DFT results

| Compound | Space group | System | Functional | Remark | Result | experiment |
|---|---|---|---|---|---|---|
| SiGeO4 | Cc | -0.8% biaxial strain in the (001) plane | GGA-PBEsol | - | lowest zone-center optical phonon frequency (negative if imaginary) 30.98 cm⁻¹; average high-frequency dielectric constant 2.510; orientationally averaged refractive index in the long-wavelength limit 1.584 | - |
| ordered Hf0.5Ti1.5SiC3 | P3m1 | - | GGA-PBEsol | - | elastic modulus C44 -2.01 GPa | - |
| Zr2As | I4/mmm | - | SevenNet-l3i5 (machine-learned potential) | without LO-TO splitting | top zone-centre optical mode 244 cm⁻¹ | - |
| α-B | R-3m | - | rMS-RPBEl | - | volume 7.3 Å^3/atom | volume = 7.32 Å³/atom (diffraction) |
| ordered Ga0.25Al0.75N | R3m | - | r²SCAN | - | volume 10.7 Å^3/atom | - |
| KAgTe | P63/mmc | - | GGA-PBEsol | - | ΔH_f -0.60 eV/atom | - |
| BaTiP2 | R-3m | - | vdW-DF-C09 | - | lowest zone-center optical phonon frequency (negative if imaginary) 116.1 cm⁻¹ | - |
| PbNbNO2 | I4cm | - | optB88-vdW | - | volume 14.1 Å^3/atom | - |
| YCrF6 | Fm-3m | - | PBEsol+DMFT | - | maximum long-time d-shell magnetic moment in the paramagnetic phase 2.932 Bohr magnetons; max. instantaneous d moment 3.015 Bohr magnetons | - |
| Sc2SnO | R-3m | - | MS-PBEl | - | mean density of states in a window of roughly ±0.2 eV centred on E_F 0.475 states/eV per atom; Fermi-surface average of v_F 4.909 10⁵ m/s | - |
| ZnSiPSb | Cc | - | CHGNet 0.3.0 (machine-learned potential) | - | volume 23.6 Å^3/atom | - |
| ZrNi2Si2 | I4/mmm | +1.2% biaxial strain in the (001) plane | HSE | without LO-TO splitting | top zone-centre optical mode 481 cm⁻¹ | - |
| Sr3NF3 | P21/m | - | HSE | - | volumetric mass density 4.227 g/cm³; average nearest-neighbour interatomic distance 2.495 Å; a-axis length 7.108 Å; cell length b 3.800 Å; length of lattice vector c 9.914 Å; angle β between the conventional lattice vectors a and c 101.6 ° | - |
| Zn6Se5S | P31m | - | r²SCAN | - | electron effective mass 0.14 m_0 | - |
| RuPdNi2 | P4/mmm | keeping the MnPdNi2 lattice | r2SCAN+rVV10 | - | net magnetic moment μ 1.05 μB per atom | - |
| ZnCd4S2Se3 | R3m | -2% biaxial strain in the (0001) plane | HSE | - | strain component in the direction normal to (0001) 1.566 % | - |